Simulation summary

When unstrained SrTiO3 (perovskite, Pm-3m) is measured, the band gap is 3.27 eV. GW (G₀W₀@LDA) predicts that cubic STO (Pm-3m, cubic) (-2.4% uniaxial strain along [110]) has a computed band gap of 3.30 eV.

PBE gives a sheet of W2Mo2S7Se (+1% biaxial strain in its plane) (remark: doubtful) an electron affinity of 4.14 eV.